{"compound": "Ru2SrPbO6", "space_group": "No. 225", "method": "PBEsol", "density of states within about 0.2 eV of the Fermi level [states/eV per atom]": 0.507, "spin polarisation near the Fermi level [%]": 13.83, "largest spin moment on one atom [μB]": 1.131}
{"compound": "ordered GaSe0.5S0.5", "space_group": "No. 160", "method": "r2SCAN+D3(BJ)", "theoretical smallest direct gap [eV]": 1.589}
{"compound": "Cr3Si-type OsMo3", "system": "+2.4% biaxial strain in the (001) plane, other dimensions held", "method": "PBEsol", "lowest optical phonon at the zone centre (negative if imaginary) [cm⁻¹]": 81.59}
{"compound": "NiMgSr", "space_group": "No. 62", "method": "PBE", "volume [Å³/atom]": 23.8}
{"compound": "Mo2WTa2", "space_group": "No. 69", "method": "PBEsol", "density of states within about 0.2 eV of the Fermi level [states/eV per atom]": 0.542}
{"compound": "defect chalcopyrite CdGa2Te4", "space_group": "I-4", "system": "+3.6% biaxial strain in the (001) plane", "method": "PBEsol", "theoretical smallest direct gap [eV]": 1.076}
{"compound": "AlGaAs2", "space_group": "Pmn21", "method": "r2SCAN0", "theoretical band gap [eV]": 2.74}
{"compound": "VNaO2S", "space_group": "No. 123", "method": "PBE", "remark": "doubtful", "density of states within about 0.2 eV of the Fermi level [states/eV per atom]": 0.115}
{"compound": "Cs2TlNiF6", "space_group": "Fm-3m", "method": "LDA", "volume [Å³/atom]": 16.5}
{"compound": "GeSc2Se2Te2", "space_group": "No. 119", "system": "+0.8% biaxial strain in the (001) plane", "method": "HSE06", "remark": "doubtful: the step to a band edge, which was taken from another method's bands, may not hold here", "theoretical band gap [eV]": 0.72}
{"compound": "Sn2ZnMgO6", "space_group": "No. 146", "system": "-2.4% biaxial strain in the (0001) plane", "method": "MACE-MPA-0 (machine-learned potential)", "volume [Å³/atom]": 11.5}
{"compound": "AgAsS2", "space_group": "No. 166", "method": "SCAN", "hole mass (harmonic mean over directions) [m_e]": 0.268}
{"compound": "reidite (ZrSiO4)", "method": "PBE", "volume [Å³/atom]": 10.1, "observed": "volume = 9.81 Å³/atom (diffraction)"}
{"compound": "Hg2SrSi2", "space_group": "No. 44", "system": "+1.2% biaxial strain in the (001) plane", "method": "PBE", "volume [Å³/atom]": 24.3}
{"compound": "Pb2SeCTe5", "space_group": "No. 156", "method": "rVV10", "remark": "doubtful: the result may have an error that comes from the set-up or the analysis", "mean distance from the Pb site to its first shell of neighbours [Å]": 3.227}
{"compound": "TlSbI4", "space_group": "No. 65", "method": "PBEsol", "energy of formation [eV/atom]": -0.57}
{"compound": "Zr2HfCN2", "space_group": "No. 12", "system": "+1% biaxial strain in the (001) plane", "method": "LDA", "density of states within about 0.4 eV of the Fermi level [states/eV per atom]": 0.279}
{"compound": "ZnO", "space_group": "F-43m", "method": "PBE+D3(BJ)", "volume [Å³/atom]": 12.1, "observed": "ZnO (P63mc): volume = 11.80 Å³/atom (diffraction)"}
{"compound": "Au5Ba", "space_group": "No. 191", "system": "+4.5% uniaxial strain along [1-100]", "method": "rSCAN", "remark": "doubtful: the k-mesh, or the interpolation on it, may be too coarse", "density of states within about 0.2 eV of the Fermi level [states/eV per atom]": 0.413}
{"compound": "HgLiB2C2", "space_group": "No. 164", "system": "at 4 GPa", "method": "r2SCAN+D3(BJ)-ATM", "density of states within about 0.2 eV of the Fermi level [states/eV per atom]": 0.220}
{"compound": "NbBiO2", "space_group": "No. 166", "method": "rSCAN", "density of states within about 0.2 eV of the Fermi level [states/eV per atom]": 0.748, "mean Fermi velocity [10⁵ m/s]": 3.589}
{"compound": "ordered Hf0.5Zr0.5N", "space_group": "No. 59", "system": "+1% biaxial strain in the (001) plane", "method": "PBE", "energy relative to the unstrained cell [meV/atom]": 3.862, "mean in-plane stress, positive in tension [GPa]": 5.340}
{"compound": "MnIr", "space_group": "No. 12", "system": "+1.5% biaxial strain in the (001) plane", "method": "vdW-DF-cx", "density of states within about 0.4 eV of the Fermi level [states/eV per atom]": 0.900, "largest spin moment on one atom [μB]": 2.811}
{"compound": "ordered W0.5Mo0.5Se2", "space_group": "No. 187", "system": "+1% biaxial strain in the (0001) plane", "method": "GW (G₀W₀@PBE)", "theoretical band gap [eV]": 1.16, "observed": "W0.5Mo0.5Se2 (monolayer, P63/mmc): optical gap = 1.65 eV (monolayer, 12 K, photoluminescence)"}